First-principles data

At the EAM (force field) level, TiAu<sub>3</sub> (space group P4/mmm, no. 123) shows a mean atomic volume of 17.5 Å^3/atom.
At the DFT (LDA) level, V<sub>7</sub>Ir (space group I4/mmm, no. 139) shows a DOS near E<sub>F</sub> (about ±0.2 eV) of 0.879 states/eV per atom.
At the PBEsol+D3(BJ) level, Al2SbAs (space group P-4m2) (1 + 1 superlattice) shows a reciprocal of the direction-averaged inverse hole effective mass of 0.188 m0.
According to DFT-PBEsol, CaO (space group Cmcm, no. 63) has a mean atomic volume of 14.7 Å^3/atom. In the lab, CaO (Fm-3m) shows a volume of 13.92 Å³/atom (298 K, diffraction).
At the DFT-HSE06 level, Sr2GeTe2F2 (space group P-4m2) shows a theoretical minimum direct band gap of 1.905 eV.
At the DFT-r2SCAN level, LiSrIrH<sub>6</sub> (space group F-43m, no. 216) shows a mean atomic volume of 10.9 Å^3/atom.
According to rev-vdW-DF2, Zr<sub>2</sub>S<sub>4</sub>Br<sub>3</sub>Cl (space group P1, no. 1) has a m<sub>e</sub>* of 2.53 m0.
At the DD-r2SCANH level, SO2Cl2 (space group Fdd2) (at 4 GPa) shows a theoretical minimum direct band gap of 7.435 eV.
According to PET-OMat-S+D3(BJ) (machine-learned potential), BeZn<sub>4</sub>Se<sub>5</sub> (space group I-4, no. 82) has a B<sub>0</sub> of 66 GPa.
At the DFT-HSE06 level, ZnZrO3 (space group R-3) (remark: doubtful: it includes the strain energy of another functional's geometry) shows a formation enthalpy of -2.69 eV per atom.
According to DFT-PBEsol, ZrTiBSe (space group P-6m2, no. 187) has a B<sub>0</sub> of 146 GPa.
At the TPSSh level, CsAlS<sub>2</sub> (space group Ama2, no. 40) shows a theoretical band-gap energy of 4.38 eV.